formula; space group; system; measured; functional; remark; result
Sr6Pb12(OH)4S15I2; C2/m, no. 12; -; -; vdW-DF3-opt2; -; formation energy -1.23 eV per atom
Os4TlSb12; Im-3; -; -; r2SCAN; -; average volume per atom 24.5 A^3/atom
Ba2MgH6; R-3m, no. 166; -; -; r2SCAN+rVV10; -; incompressibility 39 GPa
VS2; P6_3/mmc, no. 194; -; -; r2SCAN+rVV10; -; "shear elastic modulus 31 GPa; Young's modulus (Y) 75 GPa"
Sc8InSe3S9; P-3m1, no. 164; -; -; r2SCAN; -; net magnetization 0.00 μB per atom
Rb2PrTe2Br; P-3m1; -; -; HSE06; 4f levels left out; calculated bandgap 2.18 eV
Sc3RuC4; Immm, no. 71; (001)-oriented surface; -; PBEsol; -; WF 2.22 eV
PdIn; Pm-3m; (221) surface; -; LDA; -; WF 4.73 eV
BaSe2; P6_3/mmc, no. 194; -; BaSe2 (C2/c): volume 33.10 Å³/atom (diffraction); HSE06+D3; -; average volume per atom 37.7 A^3/atom
HfTi4N6; Cmcm, no. 63; -; -; r2SCAN; -; formation energy -1.83 eV per atom
RbCaAl3Si5O16; P-1, no. 2; -; -; r2SCAN+rVV10; -; net magnetization 0.00 μB per atom
BaBr2F8; I-4, no. 82; (101)-oriented surface; -; r2SCAN; may be polar; surface energy 0.34 J m-2
Pd2AuPb; P4/mmm, no. 123; (211)-oriented surface; -; r2SCAN; -; WF 4.42 eV
Sr2Bi2O7; Imma, no. 74; -; -; r2SCAN; -; incompressibility 117 GPa
Ca2YAu3; Cmmm, no. 65; -; -; r2SCAN; -; formation energy -0.86 eV per atom
Sr2BeMnO5; Imma; -; -; r2SCAN; -; formation energy -2.72 eV per atom